Computed values

Experiment gives Ti (P63/mmc) a transverse speed of sound of 3.12 km/s (commercially pure) and a Debye temperature of 420 K (low-temperature value). Experiment gives Ti (hcp, P63/mmc) a longitudinal speed of sound of 6260 m/s.
Task: estimate the GFN1-xTB (tight binding) result for titanium (Fm-3m, No. 225).
Answer: longitudinal sound velocity v_l (polycrystalline) 7.420 km/s, transverse elastic wave velocity in the polycrystal 3.812 km/s and Debye temperature Θ_D from the average sound velocity 482.3 K

Q: What does MACE-MPA-0 (machine-learned potential) give for Zr4CN3 (Pm-3m)?
A: The longitudinal sound velocity v_l (polycrystalline) is 8.050 km/s, the transverse elastic wave velocity in the polycrystal is 4.726 km/s and the Debye temperature Θ_D from the average sound velocity is 674.3 K.

Q: What does MACE-MPA-0 (machine-learned potential) give for BaSrMn2O6 (Fm-3m, No. 225) (remark: not the ground state)?
A: The longitudinal sound velocity v_l (polycrystalline) is 6.027 km/s, the transverse elastic wave velocity in the polycrystal is 3.717 km/s and the Debye temperature Θ_D from the average sound velocity is 527.6 K.

Q: What does PET-OMat-S (machine-learned potential) give for B2 TiRu?
A: The longitudinal sound velocity v_l (polycrystalline) is 6.442 km/s, the transverse elastic wave velocity in the polycrystal is 3.581 km/s and the Debye temperature Θ_D from the average sound velocity is 485.6 K.

As measured, CdO (Fm-3m) has a Debye temperature of 415 K (cubic).
Task: estimate the r2SCAN meta-GGA result for monteponite (cadmium(II) oxide).
Answer: longitudinal sound velocity v_l (polycrystalline) 5.199 km/s, transverse elastic wave velocity in the polycrystal 2.531 km/s and Debye temperature Θ_D from the average sound velocity 358.5 K

Task: estimate the MACE-MPA-0 (machine-learned potential) result for Ba2PbSnO6 (Fm-3m).
Answer: longitudinal sound velocity v_l (polycrystalline) 5.306 km/s, transverse elastic wave velocity in the polycrystal 3.006 km/s and Debye temperature Θ_D from the average sound velocity 399.0 K

Task: estimate the SevenNet-0 (machine-learned potential) result for HfNbCl6 (Fm-3m, No. 225).
Answer: longitudinal sound velocity v_l (polycrystalline) 4.147 km/s, transverse elastic wave velocity in the polycrystal 2.181 km/s and Debye temperature Θ_D from the average sound velocity 233.1 K

Q: What does MACE-MPA-0 (machine-learned potential) give for L12 hafnium trialuminide?
A: The longitudinal sound velocity v_l (polycrystalline) is 5.702 km/s, the transverse elastic wave velocity in the polycrystal is 3.272 km/s and the Debye temperature Θ_D from the average sound velocity is 421.8 K.

Q: What does MACE-MPA-0+D3(BJ) (machine-learned potential) give for B1 barium sulphide?
A: The longitudinal sound velocity v_l (polycrystalline) is 4.348 km/s, the transverse elastic wave velocity in the polycrystal is 2.490 km/s and the Debye temperature Θ_D from the average sound velocity is 257.4 K.

Q: What does MACE-MPA-0 (machine-learned potential) give for CsCdBr3 (Pm-3m) (on the lattice of CsPbBr3)?
A: The longitudinal sound velocity v_l (polycrystalline) is 1.959 km/s, the transverse elastic wave velocity in the polycrystal is 0.946 km/s and the Debye temperature Θ_D from the average sound velocity is 90.03 K.

Q: What does CHGNet 0.3.0 (machine-learned potential) give for CsCl-type YAu?
A: The longitudinal sound velocity v_l (polycrystalline) is 2.939 km/s, the transverse elastic wave velocity in the polycrystal is 0.868 km/s and the Debye temperature Θ_D from the average sound velocity is 102.7 K.

Task: estimate the PET-MAD-S 1.6 (machine-learned potential) result for TiGe (Fm-3m, No. 225) (using the ZrGe cell parameters).
Answer: longitudinal sound velocity v_l (polycrystalline) 3.733 km/s, transverse elastic wave velocity in the polycrystal 1.875 km/s and Debye temperature Θ_D from the average sound velocity 229.1 K

Experiment gives PbTiO3 (P4mm) at ambient pressure a Debye temperature of 337 K (polycrystal, calorimetric, specific heat).
Task: estimate the SevenNet-l3i5 (machine-learned potential) result for lead titanium oxide (Pm-3m, No. 221) (at 5 GPa).
Answer: longitudinal sound velocity v_l (polycrystalline) 6.213 km/s, transverse elastic wave velocity in the polycrystal 3.369 km/s and Debye temperature Θ_D from the average sound velocity 486.3 K

Task: estimate the MACE-MPA-0 (machine-learned potential) result for MoPtSi (F-43m, No. 216).
Answer: longitudinal sound velocity v_l (polycrystalline) 4.766 km/s, transverse elastic wave velocity in the polycrystal 1.331 km/s and Debye temperature Θ_D from the average sound velocity 176.1 K

Q: What does DFT (PBEsol) give for HfCrC2 (P4/mmm, No. 123) (remark: not the ground state)?
A: The longitudinal sound velocity v_l (polycrystalline) is 6.824 km/s, the transverse elastic wave velocity in the polycrystal is 4.064 km/s and the Debye temperature Θ_D from the average sound velocity is 611.6 K.

Task: estimate the PET-OMat-S (machine-learned potential) result for Heusler ScCu2In.
Answer: longitudinal sound velocity v_l (polycrystalline) 4.667 km/s, transverse elastic wave velocity in the polycrystal 2.526 km/s and Debye temperature Θ_D from the average sound velocity 330.0 K

Task: estimate the DFT (PBEsol) result for cubic perovskite lead hafnium oxide (at 5 GPa).
Answer: longitudinal sound velocity v_l (polycrystalline) 5.546 km/s, transverse elastic wave velocity in the polycrystal 3.008 km/s and Debye temperature Θ_D from the average sound velocity 418.6 K

Q: What does MACE-MPA-0 (machine-learned potential) give for TaNiSi (F-43m, No. 216)?
A: The longitudinal sound velocity v_l (polycrystalline) is 5.869 km/s, the transverse elastic wave velocity in the polycrystal is 2.869 km/s and the Debye temperature Θ_D from the average sound velocity is 389.9 K.

Experimentally, Si (Fd-3m) has a longitudinal speed of sound of 8.43 km/s (approximate, anisotropic), a transverse speed of sound of 5.84 km/s and a Debye temperature of 650 K (diamond).
Q: What does DFT (PBEsol) give for diamond cubic Si (Fd-3m)?
A: The longitudinal sound velocity v_l (polycrystalline) is 8.700 km/s, the transverse elastic wave velocity in the polycrystal is 5.149 km/s and the Debye temperature Θ_D from the average sound velocity is 624.8 K.

Q: What does PET-OMat-S+D3(BJ) (machine-learned potential) give for half-Heusler HfPtGe?
A: The longitudinal sound velocity v_l (polycrystalline) is 4.396 km/s, the transverse elastic wave velocity in the polycrystal is 2.150 km/s and the Debye temperature Θ_D from the average sound velocity is 268.9 K.

Q: What does CHGNet 0.3.0 (machine-learned potential) give for ScNiBi (F-43m, No. 216) (using the ScNiSb cell parameters)?
A: The longitudinal sound velocity v_l (polycrystalline) is 3.875 km/s, the transverse elastic wave velocity in the polycrystal is 1.552 km/s and the Debye temperature Θ_D from the average sound velocity is 195.5 K.

Task: estimate the MACE-MPA-0 (machine-learned potential) result for Li2Mg (Fd-3m, No. 227).
Answer: longitudinal sound velocity v_l (polycrystalline) 5.771 km/s, transverse elastic wave velocity in the polycrystal 3.168 km/s and Debye temperature Θ_D from the average sound velocity 388.1 K

Q: What does DFT (PBEsol) give for vacancy-ordered double perovskite cesium hexaiodostannate(IV)?
A: The longitudinal sound velocity v_l (polycrystalline) is 1.938 km/s, the transverse elastic wave velocity in the polycrystal is 1.043 km/s and the Debye temperature Θ_D from the average sound velocity is 99.05 K.

Task: estimate the PET-OMat-S (machine-learned potential) result for B2 ScAg (Pm-3m, No. 221).
Answer: longitudinal sound velocity v_l (polycrystalline) 4.150 km/s, transverse elastic wave velocity in the polycrystal 1.918 km/s and Debye temperature Θ_D from the average sound velocity 235.8 K

Task: estimate the MACE-MPA-0 (machine-learned potential) result for FeNi7 (Fm-3m, No. 225).
Answer: longitudinal sound velocity v_l (polycrystalline) 6.179 km/s, transverse elastic wave velocity in the polycrystal 3.313 km/s and Debye temperature Θ_D from the average sound velocity 494.9 K

In experiments on unstrained Nb3Si (A15, Pm-3n), the Debye temperature is 310 K.
Q: What does PET-OMat-S (machine-learned potential) give for Nb3Si (Pm-3n) (on the lattice of Mo3Si)?
A: The longitudinal sound velocity v_l (polycrystalline) is 7.471 km/s, the transverse elastic wave velocity in the polycrystal is 3.735 km/s and the Debye temperature Θ_D from the average sound velocity is 508.8 K.

In experiments on MoO3 (Pnma), the Debye temperature is 340 K (calorimetric, specific heat).
Q: What does PET-MAD-S 1.6 (machine-learned potential) give for ReO3-type molybdic oxide (Pm-3m, No. 221)?
A: The longitudinal sound velocity v_l (polycrystalline) is 9.019 km/s, the transverse elastic wave velocity in the polycrystal is 4.991 km/s and the Debye temperature Θ_D from the average sound velocity is 693.1 K.

Q: What does SevenNet-l3i5 (machine-learned potential) give for CoFe (Pm-3m, No. 221)?
A: The longitudinal sound velocity v_l (polycrystalline) is 3.728 km/s, the transverse elastic wave velocity in the polycrystal is 2.081 km/s and the Debye temperature Θ_D from the average sound velocity is 305.8 K.

Task: estimate the MACE-MPA-0 (machine-learned potential) result for ScAgO3 (Pm-3m, No. 221).
Answer: longitudinal sound velocity v_l (polycrystalline) 5.865 km/s, transverse elastic wave velocity in the polycrystal 2.366 km/s and Debye temperature Θ_D from the average sound velocity 340.5 K

Task: estimate the MACE-MPA-0+D3(BJ) (machine-learned potential) result for half-Heusler TaFeSb.
Answer: longitudinal sound velocity v_l (polycrystalline) 5.378 km/s, transverse elastic wave velocity in the polycrystal 2.444 km/s and Debye temperature Θ_D from the average sound velocity 320.5 K

Q: What does DFT-LDA give for ScSi3 (Pm-3m, No. 221)?
A: The longitudinal sound velocity v_l (polycrystalline) is 6.923 km/s, the transverse elastic wave velocity in the polycrystal is 3.789 km/s and the Debye temperature Θ_D from the average sound velocity is 512.3 K.

Experimentally, unstrained ScN (Fm-3m) has a Debye temperature of 721 K.
Task: estimate the PET-MAD-S 1.6 (machine-learned potential) result for rock-salt ScN (Fm-3m) (on the lattice of HfN).
Answer: longitudinal sound velocity v_l (polycrystalline) 9.458 km/s, transverse elastic wave velocity in the polycrystal 6.064 km/s and Debye temperature Θ_D from the average sound velocity 875.6 K